DFT results

With r²SCAN, we obtain for MgAg₂Al₂ [C2/m] (biaxial ε∥ = +2.4%, (001) plane) (remark: without LO-TO splitting) a highest Γ-point phonon frequency of 309 cm^-1.
With r²SCAN, we obtain for VTaO₄ [I4₁md] a density of 7.419 g/cm3, an average distance from each atom to its closest neighbor of 1.963 angstrom, a lattice parameter a of 6.613 angstrom, a lattice parameter c of 6.057 angstrom and a mean separation ⟨d⟩ between vanadium and its 6 closest neighbors of 2.016 angstrom.
With GGA-PBEsol, we obtain for CaNiAuSi₂ [I4̄m2] a ΔHf of -0.57 eV/atom.
Calculations on Sc₂AgAl [Cmcm] (lattice fixed to that of Sc₂AgZn) with HISS yield a calculated band gap Eg of 0.00 eV.
With r²SCAN+rVV10, we obtain for epsilon-FeSi-type NiSi a density of states within about 0.2 eV of the Fermi energy of 0.311 states/eV per atom.
Calculations on Cr₄C₅ [I4/m] with GGA-PBEsol (remark: without LO-TO splitting) yield a highest Γ-point phonon frequency of 701 cm^-1.
Calculations on NaLiSe [P4/nmm] with PET-OMat-S+D3(BJ) (machine-learned potential) yield a ΔHf of -1.25 eV/atom.
With HSE, we obtain for BaSiF₆ [R3̄m] a calculated band gap Eg of 10.04 eV.
With HISS, we obtain for SrAg2PbCl6 [R-3] (at 1.5 GPa) a calculated direct gap Eg,dir of 5.334 eV.
Calculations on FrRuCl₂F₄ [P1̄] with LDA (remark: not the ground state) yield a largest local magnetic moment (spin contribution) of 1.934 μB.
With optB88-vdW, we obtain for HfHgTe2 [R-3m] a cell volume per atom of 36.3 Å³ per atom.
With r²SCAN, we obtain for CaTlInCl₄ [Cm] a density of 3.856 g/cm3, an average distance from each atom to its closest neighbor of 2.816 angstrom, a lattice parameter a of 13.28 angstrom, a unit-cell edge length b of 4.073 angstrom, a lattice parameter c of 8.808 angstrom and a lattice parameter β (conventional cell) of 115.0 degrees.
Calculations on Y₂RuZn₂ [I4/mmm] (lattice fixed to that of Sc₂RuZn₂) with LDA (VWN) yield a calculated band gap Eg of 0.00 eV.
With HSE12s+SOC, we obtain for TlNbO₄ [P2/c] a calculated direct gap Eg,dir of 4.139 eV, a Voigt–Reuss–Hill shear modulus of 52.95 GPa, an isotropic Young's modulus in the Voigt–Reuss–Hill (VRH) scheme of 143.8 GPa, a Poisson's ratio (Hill) of 0.358, a polycrystalline longitudinal sound velocity of 5.468 km/s and a transverse sound velocity vt of the polycrystalline aggregate of 2.570 km/s.
Calculations on Rb₃TlCl₄ [I4/mmm] (biaxial ε∥ = +1.5%, (100) plane) with HSE yield a calculated band gap Eg of 4.82 eV.
With evGW0@r²SCAN, we obtain for Al₄GaP₃Se₃ [Pmm2] (remark: doubtful: the k-points may have missed a band edge, or a crossing of bands) a calculated band gap Eg of 2.19 eV.
When CuZr2 (I4/mmm) at ambient pressure is measured, the volume is 19.33 Å³/atom (diffraction). With GGA-PBEsol, we obtain for CuZr2 [C2/m] (at 7.5 GPa) a cell volume per atom of 17.7 Å³ per atom.
With r²SCAN, we obtain for RuCo₄Al₅ [P4/mmm] a density of states within about 0.2 eV of the Fermi energy of 0.302 states/eV per atom.
With MACE-MPA-0 (machine-learned potential), we obtain for Ba₃GeS₄O [R3m] a transverse sound velocity vt of the polycrystalline aggregate of 2.011 km/s and a Debye temperature from elastic constants of 217.7 K.
With TPSS, we obtain for Ga₅N₄Sb [I4̄m2] a calculated band gap Eg of 0.00 eV.
Calculations on Cs2SnHgBr6 [R-3] (+3.6% biaxial strain in the (0001) plane) with GW (G0W0@HSE06) yield a calculated direct gap Eg,dir of 2.383 eV.
Calculations on rhombohedral Al₄C₃ (uniaxial [112̄0] strain of +2%) with PET-MAD-S 1.6 (machine-learned potential) yield an energy difference ΔE with respect to the unstrained lattice of 3.649 meV/atom and a uniaxial normal stress (compression negative) of 5.046 GPa.
With GGA-PBEsol, we obtain for PbHgZn₂S₄ [R3m] a hole conductivity effective mass (directional harmonic mean) of 0.512 m_e.
With r²SCAN, we obtain for NaScCdH₆ [P6̄] a ΔHf of -0.23 eV/atom.
With vdW-DF-C09, we obtain for ordered Sr₀.₅Ca₀.₅O [I4₁/amd] a ΔHf of -3.31 eV/atom.
Calculations on InPS3 [Immm] with GGA-PBEsol (remark: doubtful) yield an average electron effective mass of 1.09 m_e.
Calculations on Ga9NAs8 [P31m] with r²SCAN yield a lowest q = 0 optical phonon frequency ν_opt (minus sign if imaginary) of 59.05 cm^-1.
With r²SCAN, we obtain for TiMnTe4 [P-3m1] (at 2 GPa) a net magnetization of 0.51 μB per atom.
Experiment gives Li3VO4 (Pmn21) an optical gap of 3.87 eV (single crystal, UV-visible transmission edge). Calculations on Li3VO4 [P-43m] with DSH yield a calculated band gap Eg of 7.66 eV.
With r²SCAN, we obtain for SrPb₂SnTe₄ [P4/mmm] a lattice parameter a of 4.620 angstrom, a lattice parameter c of 13.17 angstrom, a density of 6.681 g/cm3 and an average distance from each atom to its closest neighbor of 3.237 angstrom.
With GGA-PBEsol, we obtain for AgGeSb [P6₃mc] (lattice fixed to that of NaGeSb) (remark: without LO-TO splitting) a highest Γ-point phonon frequency of 161 cm^-1.
With GGA-PBEsol, we obtain for Ba2SnOS3 [Immm] a calculated band gap Eg of 0.75 eV.